Simulation summary

Q: What does DFT (r2SCAN) give for Ga2Al2SiO8 (Cm, monoclinic) ((001) plane strained biaxially by +1.5%, remaining dimensions unchanged)?
A: The mean NN distance is 1.805 Å, the shortest bond length from Ga to its first coordination sphere is 1.824 Å and the maximum first-shell Ga–neighbour separation r_max is 2.182 Å.

Task: estimate the HSE03 result for ScN (P63mc) (on the lattice of InN).
Answer: calculated energy gap 3.8 eV
Experiment gives unstrained ScN (Fm-3m) a band gap of 0.9 eV.

Q: What does RPBE give for Sc2O2Se (I4/mmm, tetragonal)?
A: The E_f is -2.7 eV atom⁻¹.

Q: What does GW (G0W0 from PBEsol) give for WMoSSe3 (Cm, monoclinic) (sheared by +5.4% between the [010] and [100] axes) (remark: doubtful: the k-points may have missed a band edge, or a crossing of bands)?
A: The calculated energy gap is 1.1 eV.

Task: estimate the PET-OMat-S (machine-learned potential) result for Fe3Co2Pt (Cmmm, orthorhombic).
Answer: lowest Γ-point phonon frequency excluding acoustic modes (imaginary reported as negative) 98.24 cm⁻¹

Q: What does DFT (PBE) give for cubic lead zirconate?
A: The G_VRH is 78.68 GPa, the Hill-averaged Young's modulus is 202.2 GPa, the single-crystal elastic constant C11 is 294.7 GPa, the single-crystal elastic constant C12 is 87.65 GPa and the single-crystal elastic constant C44 is 65.41 GPa.
Experiment gives it a C11 of 180.3 GPa (cubic perovskite, single crystal, paraelectric phase, softened close to the antiferroelectric transition temperature, Brillouin light scattering) and a C44 of 62.6 GPa (cubic perovskite, single crystal, paraelectric phase, close to the antiferroelectric transition temperature, Brillouin light scattering).

Q: What does DFT (PBE) give for lead hafnate (I4/m, tetragonal)?
A: The m_e* is 0.38 m_0.

Q: What does GLLB-SC give for ordered AlP0.75As0.25 (Cm, monoclinic)?
A: The directional harmonic mean hole mass ⟨1/m_h*⟩⁻¹ is 0.366 m_0.

Q: What does DFT (LDA) give for ZrGeSi2O8 (P2/m, monoclinic) (+1% isotropic strain within the (100) plane)?
A: The directional harmonic mean hole mass ⟨1/m_h*⟩⁻¹ is 1.678 m_0.

Task: estimate the SevenNet-0 (machine-learned potential) result for ZrFe6Ge6 (P6/mmm, hexagonal) (sheared by +4.5% between the [1-100] and [11-20] axes).
Answer: strain energy 2.992 meV atom⁻¹ and shearing stress 1.605 GPa

Task: estimate the DFT (PBEsol) result for Pt3Zn3Ge2 (Pm, monoclinic) (-1.6% isotropic strain within the (001) plane).
Answer: average DOS within approximately ±0.2 eV of the Fermi level 0.313 states/eV per atom, strain energy 2.503 meV atom⁻¹ and ⟨σ_∥⟩ (tension positive) -1.669 GPa

Q: What does PBE+D3(BJ) give for InGaAl2O6 (Cm)?
A: The calculated lowest direct band-gap energy E_dir is 2.884 eV.

Task: estimate the DFT (LDA) result for CdAgCu (Imma).
Answer: average DOS within approximately ±0.2 eV of the Fermi level 0.342 states/eV per atom

Task: estimate the DFT (PBE) result for Hf2ZrTiO8 (P-4m2, tetragonal).
Answer: E_f -3.2 eV atom⁻¹

Q: What does DFT (r2SCAN) give for HfOs2 Laves phase (-0.75% [11-20] uniaxial strain)?
A: The average DOS within approximately ±0.4 eV of the Fermi level is 0.818 states/eV per atom, the strain energy is 0.949 meV atom⁻¹ and the σ_uniaxial (tensile > 0) is -2.385 GPa.

Q: What does PW91 give for Hf2MoCN2 (Imm2, orthorhombic)?
A: The E_f is -1.3 eV atom⁻¹.

Task: estimate the DFT (PBE) result for Ta4N5 (I4/m) (+1% biaxial strain in the (110) plane).
Answer: average DOS within approximately ±0.2 eV of the Fermi level 0.171 states/eV per atom

Q: What does SevenNet-l3i5 (machine-learned potential) give for Cr5P4I4 (P3m1, trigonal)?
A: The single-crystal elastic constant C44 is 12.88 GPa.

Q: What does PET-OMAD-S+D3(BJ) (machine-learned potential) give for WMoS2Se2 (Cm, monoclinic) (+2.4% [001] uniaxial strain)?
A: The strain energy is 6.116 meV atom⁻¹ and the σ_uniaxial (tensile > 0) is 4.633 GPa.

Q: What does DFT (PBEsol) give for ordered Cd0.2Zn0.8S (R3m, rhombohedral)?
A: The atomic volume is 20 Å3/atom.

Task: estimate the PET-OMAD-S (machine-learned potential) result for Ta2MoZn (Fm-3m, cubic) (remark: without LO-TO splitting).
Answer: highest Γ-point phonon frequency 208 cm⁻¹

Task: estimate the DFT (LDA) result for L10 iron platinum (P4/mmm, tetragonal) (+1.5% isotropic strain within the (001) plane).
Answer: average DOS within approximately ±0.2 eV of the Fermi level 0.706 states/eV per atom, mean Fermi speed 4.688 10⁵ m/s, spin polarization near the Fermi level -26.17 %, largest local spin magnetic moment μ_spin 2.721 μB, strain energy 6.190 meV atom⁻¹ and ⟨σ_∥⟩ (tension positive) 5.020 GPa
In experiments on FePt (P4/mmm), the ordered moment is 2.8 μB (for Fe, by neutron diffraction, on a bulk sample).

Task: estimate the RPBE result for B1 calcium oxide.
Answer: calculated lowest direct band-gap energy E_dir 4.414 eV
As measured, CaO (Fm-3m) has a smallest direct gap of 6.88 eV (NaCl type, single crystal, 2 K, direct gap at X point).

Task: estimate the DFT (PBEsol) result for rutile-type zirconia.
Answer: E_f -3.5 eV atom⁻¹
Experimentally, ZrO2 (phase not stated) has a formation enthalpy of -258.2 kcal/mol (298 K).